Q: What does PBE give for CuSe3TlZr (Cmcm, No. 63)?
A: The mean atomic volume is 25 Å³ per atom.

Task: estimate the r2SCAN result for NaPdPt (Cmcm, No. 63).
Answer: mean atomic volume 18 Å³ per atom

Task: estimate the r²SCANh result for BaO (I41md).
Answer: mean atomic volume 20 Å³ per atom

Q: What does r2SCAN give for Cr3CN (Cmcm)?
A: The mean atomic volume is 9 Å³ per atom.

Q: What does r2SCAN give for C2N3Ta4U (P63mc, No. 186)?
A: The mean atomic volume is 12 Å³ per atom.

Q: What does r2SCAN give for OPoS (P4/nmm, No. 129)?
A: The mean atomic volume is 17 Å³ per atom.

Experimentally, LiHS (Ama2) has a volume of 15.90 Å³/atom (diffraction).
Q: What does r²SCAN+rVV10 give for LiHS (Ama2)?
A: The mean atomic volume is 15 Å³ per atom.

Q: What does r2SCAN give for CuVS2 (P31m)?
A: The mean atomic volume is 16 Å³ per atom.